Simulation summary

When MgVBr4 in P2/m, no. 10 is calculated with r2SCAN+U+rVV10, the magnetic moment is 0.00 μ_B/atom. We ran r²SCAN on Sc5Sn2Bi2 in Cmce and found that its magnetic moment is 0.12 μ_B/atom. When La3CoSn2 in Pnma, no. 62 is calculated with r²SCAN, the magnetic moment is 0.02 μ_B/atom. When K2VSe3 in P-1 is calculated with r2SCAN+rVV10, the magnetic moment is 0.00 μ_B/atom. We ran r²SCAN on La2MnPd3Ge4 in P-4m2 and found that its magnetic moment is 0.00 μ_B/atom. We ran r2SCAN+U on Cu3Mn5Cl16 in Cm, no. 8 and found that its magnetic moment is 0.17 μ_B/atom. We ran r2SCAN+rVV10 on NaBa2CeS4 in P2/m and found that its magnetic moment is 0.12 μ_B/atom. We ran r2SCAN+rVV10 on RbCl8 in C2/m, no. 12 and found that its magnetic moment is 0.00 μ_B/atom. We ran r²SCAN on Ni5Sb in Cmmm, no. 65 and found that its magnetic moment is 0.25 μ_B/atom. We ran r²SCAN on HfCrAl6 in P4/mmm, no. 123 and found that its magnetic moment is 0.41 μ_B/atom. We ran r²SCAN on Sc4Zn3Al in R-3m, no. 166 and found that its magnetic moment is 0.00 μ_B/atom. We ran r²SCAN on VMoNi in P4/nmm, no. 129 and found that its magnetic moment is 0.00 μ_B/atom. When Cu2MnAlSe4 in I-42m, no. 121 is calculated with r²SCAN, the magnetic moment is 0.50 μ_B/atom. We ran r²SCAN on Sc4MgRh in F-43m, no. 216 and found that its magnetic moment is 0.13 μ_B/atom. We ran r²SCAN on VRu in P2/m, no. 10 and found that its magnetic moment is 0.00 μ_B/atom. When Li2Pb3PaS6 in C2/m, no. 12 is calculated with r²SCAN, the magnetic moment is 0.08 μ_B/atom. We ran r²SCAN on Sc8GaAl2 in Immm, no. 71 and found that its magnetic moment is 0.00 μ_B/atom. When La2MnSnO6 in R-3, no. 148 is calculated with r2SCAN+U, the magnetic moment is 0.00 μ_B/atom. We ran r²SCAN on Zr4CoBi2 in I4/mcm and found that its magnetic moment is 0.00 μ_B/atom. When NiNb2Te2O10 in P-1 is calculated with r2SCAN+U, the magnetic moment is 0.00 μ_B/atom. We ran r²SCAN on Zr3Co8Ga in R3m, no. 160 and found that its magnetic moment is 0.78 μ_B/atom. When Cu2FeAl in P4/mmm, no. 123 is calculated with r²SCAN, the magnetic moment is 0.00 μ_B/atom. When MgCrF4 in C2/c, no. 15 is calculated with r2SCAN+U, the magnetic moment is 0.67 μ_B/atom. As measured, SrCoO3 (cubic perovskite, Pm-3m) has a saturation moment per atom of 0.5 μB. We ran r2SCAN+U on SrCoO3 in C2/c, no. 15 and found that its magnetic moment is 0.00 μ_B/atom. When FeTa2S5 in Cmcm, no. 63 is calculated with r2SCAN+rVV10, the magnetic moment is 0.00 μ_B/atom. We ran r²SCAN on Ni2PtZn in P4/mmm, no. 123 and found that its magnetic moment is 0.35 μ_B/atom. We ran r²SCAN on Ti3VRh2 in Cmmm, no. 65 and found that its magnetic moment is 0.00 μ_B/atom. When EuPaO4 in R-3m is calculated with r²SCAN, the magnetic moment is 1.00 μ_B/atom. We ran r²SCAN on Eu2Mg17 in P63/mmc and found that its magnetic moment is 0.01 μ_B/atom. When Ti6PdBi2 in P-62m, no. 189 is calculated with r²SCAN, the magnetic moment is 0.00 μ_B/atom. When Y3Fe2 in P4/mbm, no. 127 is calculated with r²SCAN, the magnetic moment is 0.62 μ_B/atom. We ran r²SCAN on ZrTiGe in I4/mmm, no. 139 and found that its magnetic moment is 0.00 μ_B/atom.